{"compound": "WC-type MoC", "system": "Sn at the Mo position (Sn_Mo), 1/18 substitution", "method": "GGA-PBEsol", "D(E) averaged from about 0.4 eV below to about 0.4 eV above EF [states/eV per atom]": 0.294}
{"compound": "Al6Pt4Ba", "space_group": "P-6m2", "system": "neutral Al self-interstitial (Al_i), 33-site supercell", "method": "MS1", "D(E) averaged from about 0.4 eV below to about 0.4 eV above EF [states/eV per atom]": 0.327}
{"compound": "AsP", "space_group": "R-3m", "system": "sheet, 1 layer", "method": "rVV10", "cleavage energy Ecl [J/m2]": 0.4}
{"compound": "2H delafossite AlCuO2", "system": "Te at the Cu position (Te_Cu), 1/8 substitution", "method": "MS0", "remark": "doubtful: it includes the strain energy of another functional's geometry", "substitution energy [eV]": 0.6}
{"compound": "GaIn3S4Te2", "space_group": "Cm", "system": "neutral Te antisite on the S site (Te_S) (site 2 of 4), 30-site supercell", "method": "AM05", "D(E) averaged from about 0.4 eV below to about 0.4 eV above EF [states/eV per atom]": 0.096}
{"compound": "Co2Ti2Y", "space_group": "I4/mmm", "system": "(1 0 0)-oriented surface, t_film = 16.4 Å", "method": "LDA", "work function φ [eV]": 4.0}
{"compound": "Ga2InP3", "space_group": "Pmn21", "system": "neutral Ga antisite on the P site (Ga_P) (next to 1 Ga and 3 In), supercell size: 24 atoms, reference: pure elements", "method": "r²SCAN", "energy of formation [eV]": 2.4}
{"compound": "CdCl2-type CoCl2", "space_group": "R-3m", "system": "sheet, 2 layers", "method": "rev-vdW-DF2", "cleavage energy Ecl [J/m2]": 0.2}
{"compound": "Ti3S4Se2", "space_group": "P3m1", "system": "neutral vacant S site (Va_S) (site 1 of 4), supercell size: 36 atoms, reference: pure elements", "method": "PET-MAD-S 1.6 (machine-learned potential)", "remark": "doubtful: it includes the strain energy of another functional's geometry", "energy of formation [eV]": 2.6}
{"compound": "tetragonal WO3", "space_group": "P4/ncc", "system": "Sc substituting for W, 1 in 8", "method": "r²SCAN", "remark": "doubtful", "total spin magnetic moment of the cell [μ_B]": 3}
{"compound": "Sn3Hf2Se10", "space_group": "C2/m", "system": "nanosheet, 2-layer", "method": "optB88-vdW", "work function φ [eV]": 6.1}
{"compound": "Bi2Sr2O2Te3", "space_group": "C2/m", "system": "(0 1 0)-oriented surface, t_film = 4.2 Å", "method": "MACE-MPA-0 (machine-learned potential)", "surface energy σ [J/m2]": 0.4}
{"compound": "Rb4CsI5", "space_group": "Immm", "method": "HSE", "lattice constant a [angstrom]": 5.312, "lattice parameter b [angstrom]": 7.537, "unit-cell parameter c [angstrom]": 26.61, "ρ_calc [g/cm3]": 3.458, "mean nearest-neighbour distance [angstrom]": 3.725, "minimum interatomic distance [angstrom]": 3.705}
{"compound": "O1-NiO2", "space_group": "P-3m1", "system": "P at the Ni position (P_Ni), 1/9 substitution", "method": "LDA", "remark": "doubtful: it includes the strain energy of another functional's geometry", "substitution energy [eV]": -4.4}
{"compound": "HfLi2Cs2Se4", "space_group": "C222", "system": "Sr at the Cs position (Sr_Cs), 1/8 substitution", "method": "N12", "remark": "doubtful: it includes the strain energy of another functional's geometry", "substitution energy [eV]": 1.3}
{"compound": "Al2YLa", "space_group": "Fm-3m", "system": "neutral B at an interstitial site (B_i), 32-site supercell", "method": "r²SCAN", "maximum host-atom displacement Δr_max [angstrom]": 0.167}
{"compound": "Sr3SiO", "space_group": "Pnma", "system": "(001) surface, 3.5 Å film", "method": "HSE12s", "calculated bandgap energy [eV]": 0.3, "measured": "bulk Sr3SiO (Pnma): band gap = 0.84 eV (powder, diffuse reflectance)"}
{"compound": "Ba3SbO6", "space_group": "R-3", "method": "LDA", "D(E) averaged from about 0.4 eV below to about 0.4 eV above EF [states/eV per atom]": 0.805}
{"compound": "Sn6Pb4Cd2Te10SeS", "space_group": "P1", "method": "PET-MAD-S 1.6 (machine-learned potential)", "volume [Å3/atom]": 32}
{"compound": "BaScCuTe3", "space_group": "Cmcm", "system": "Na substituting for Ba, 1 in 6", "method": "GGA-PBEsol", "substitution energy [eV]": 2.2}
{"compound": "HgCu2SiS3Te", "space_group": "Cm", "method": "r2SCAN+SOC", "calculated width of the largest electronic gap close to EF [eV]": 0.553, "calculated electronic gap between occupied and empty levels [eV]": 0.553}
{"compound": "Nb4O5", "space_group": "P42/nmc", "system": "Ti at the Nb position (Ti_Nb), 1/16 substitution", "method": "r2SCAN+SOC", "D(E) averaged from about 0.4 eV below to about 0.4 eV above EF [states/eV per atom]": 0.322}
{"compound": "Ag3CaSr", "space_group": "Cmcm", "method": "GGA-PBEsol", "lowest optical phonon frequency at Γ (imaginary shown as negative) [cm-1]": 35.56}
{"compound": "Sc2Sr2BaO6", "space_group": "I4/mmm", "method": "GGA-PBEsol", "volume [Å3/atom]": 15}